{"formula": "KAgMg2F6", "sg": "P4/mmm", "xc": "DFT (r2SCAN)", "average volume per atom [Å³/atom]": 12}
{"formula": "Pr2W3O12", "sg": "C2/c", "xc": "DFT (r2SCAN)", "average volume per atom [Å³/atom]": 15}
{"formula": "La4Bi2Te", "sg": "I-42d", "xc": "DFT (r2SCAN)", "average volume per atom [Å³/atom]": 34}
{"formula": "LaZrSbO6", "sg": "P312", "case": "spin polarization neglected", "xc": "DFT (r2SCAN)", "average volume per atom [Å³/atom]": 15}
{"formula": "Cu24P7NSe16S16", "sg": "Cm", "xc": "HSEsol", "average volume per atom [Å³/atom]": 18}
{"formula": "Sc6S5", "sg": "C2/m", "xc": "r²SCAN+rVV10", "average volume per atom [Å³/atom]": 18}
{"formula": "CaSc4Rh5", "sg": "P4/mmm", "xc": "DFT (r2SCAN)", "average volume per atom [Å³/atom]": 17}
{"formula": "ZrSnSe4", "sg": "Imm2", "xc": "DFT (r2SCAN)", "average volume per atom [Å³/atom]": 28}
{"formula": "Li2Mn2(PO4)3", "sg": "P-1", "xc": "r²SCAN+U", "average volume per atom [Å³/atom]": 11}
{"formula": "NaAu2Zn3", "sg": "P6/mmm", "xc": "DFT (r2SCAN)", "average volume per atom [Å³/atom]": 18}
{"formula": "NbPt6Cd", "sg": "P4/mmm", "xc": "DFT (r2SCAN)", "average volume per atom [Å³/atom]": 16}
{"formula": "Dy2TeS2", "sg": "Immm", "xc": "DFT (r2SCAN)", "average volume per atom [Å³/atom]": 30}
{"formula": "Ba24MnVW6O48", "sg": "Fm-3m", "case": "spin polarization neglected", "xc": "hybrid DFT (HSE06)", "average volume per atom [Å³/atom]": 17}
{"formula": "Au2Al2Te3Se", "sg": "C2", "xc": "r²SCAN+rVV10", "average volume per atom [Å³/atom]": 28}
{"formula": "PtBe16Sn8Ge7As32", "sg": "P2", "xc": "DFT (r2SCAN)", "average volume per atom [Å³/atom]": 21}
{"formula": "Cu3Au4", "sg": "I4/mmm", "xc": "DFT (r2SCAN)", "average volume per atom [Å³/atom]": 15}
{"formula": "Ca16Cr15O42(SO6)", "sg": "P-1", "xc": "r²SCAN+U", "average volume per atom [Å³/atom]": 10}
{"formula": "HfNiIr2", "sg": "P4/mmm", "xc": "DFT (r2SCAN)", "average volume per atom [Å³/atom]": 15}
{"formula": "MgHg15Be16Te32", "sg": "I-4", "xc": "HSEsol", "average volume per atom [Å³/atom]": 27}
{"formula": "Sn5SbTe4", "sg": "R-3m", "xc": "r²SCAN+rVV10", "average volume per atom [Å³/atom]": 31}
{"formula": "lanthanum oxycarbonate", "sg": "C2/c", "xc": "DFT (r2SCAN)", "average volume per atom [Å³/atom]": 14}
{"formula": "Ga8SiO14", "sg": "Pmc2_1", "xc": "DFT (r2SCAN)", "average volume per atom [Å³/atom]": 13}
{"formula": "MoMn2P12", "sg": "C2/c", "xc": "DFT (r2SCAN)", "average volume per atom [Å³/atom]": 14}
{"formula": "Ca2RhCu3", "sg": "R-3m", "xc": "DFT (r2SCAN)", "average volume per atom [Å³/atom]": 17}
{"formula": "NiZnSb2", "sg": "P-3m1", "xc": "DFT (r2SCAN)", "average volume per atom [Å³/atom]": 20}
{"formula": "SrZn4Ge3", "sg": "P4/mmm", "xc": "DFT (r2SCAN)", "average volume per atom [Å³/atom]": 19}
{"formula": "LiCuAl2O4", "sg": "I-4", "xc": "DFT (r2SCAN)", "average volume per atom [Å³/atom]": 10}
{"formula": "AuCdSb", "sg": "F-43m", "xc": "DFT (r2SCAN)", "average volume per atom [Å³/atom]": 24}
{"formula": "sillenite PbBi12O20", "expt.": "volume = 16.52 Å³/atom (293 K, diffraction)", "xc": "DFT (r2SCAN)", "average volume per atom [Å³/atom]": 17}
{"formula": "CdGaAl3Sb4Se", "sg": "R3m", "xc": "r²SCAN+rVV10", "average volume per atom [Å³/atom]": 29}
{"formula": "Bi15AlZr16O56", "sg": "R-3m", "xc": "DFT (r2SCAN)", "average volume per atom [Å³/atom]": 14}
{"formula": "K3InP2", "sg": "Ibam", "xc": "hybrid DFT (HSE06)", "average volume per atom [Å³/atom]": 32}